First-principles data

Tersoff (force field) run on ordered Ge0.1Si0.9 (space group I-4) finished: volume = 20.3 Å3/atom
RPBE run on ordered Na0.5Li0.5S (space group P63/mmc), (0001) in-plane biaxial strain of -3% finished: volume = 20.0 Å3/atom
MACE-MPA-0 (machine-learned potential) run on ordered Sn0.5Ge0.5Te (space group C2) finished: volume = 30.8 Å3/atom
Stillinger-Weber (force field) run on ordered HgS0.5Se0.25Te0.25 (space group P3m1) finished: volume = 27.7 Å3/atom
rigid-ion Morse (force field) run on gadolinium aluminate (GdAlO3) (space group R-3c), uniaxial strain ε = +1% along [1-100] (remark: doubtful: the cells may differ in a second way, such as a distortion that only some of them made, so their differences needn't come from the stated change) finished: volume = 10.8 Å3/atom [lab value: unstrained GdAlO3 (Pnma): volume = 10.38 Å³/atom (295 K, diffraction)]
GFN1-xTB (tight binding) run on zirconium triselenide (ZrSe3) (space group P21/m), uniaxial strain ε = -0.75% along [100] finished: volume = 21.8 Å3/atom [lab value: unstrained ZrSe3 (P21/m): volume = 23.89 Å³/atom (diffraction)]
DFT (PBEsol) run on Bi2TiAlO6 (bismuth titanium aluminum oxide) (space group I4/m), at 3 gigapascals finished: volume = 11.4 Å3/atom
DFT (PBEsol) run on rock-salt cesium chloride (space group Fm-3m), uniaxial strain ε = +1% along [110] finished: volume = 41.0 Å3/atom [lab value: unstrained CsCl (Fm-3m): volume = 43.24 Å³/atom (diffraction)]
rigid-ion Morse (force field) run on ordered LiAlSi0.5Ge1.5O6 (space group P1), uniaxial strain ε = -0.8% along [100] finished: volume = 10.6 Å3/atom
DFT (PBE) run on Ta3CN2 (space group Amm2), (001) in-plane biaxial strain of -1.5% finished: volume = 11.6 Å3/atom
DFT-LDA run on Zr2SiPb (space group Pmn21) finished: volume = 20.1 Å3/atom
PET-OMat-S (machine-learned potential) run on TiVGe2Si2 (space group C2) finished: volume = 14.5 Å3/atom
r2SCAN meta-GGA run on intermetallic Ag2CuPb (space group Pmn21) finished: volume = 18.7 Å3/atom
PBE+D3(BJ) run on PtZnSb3 (platinum zinc antimonide) (space group I4mm) finished: volume = 21.3 Å3/atom
DFT (PBEsol) run on Fe3CoB4 (iron cobalt boride) (space group C222) finished: volume = 7.8 Å3/atom
rev-vdW-DF2 run on Pt3TeSe5 (space group P3m1) finished: volume = 21.3 Å3/atom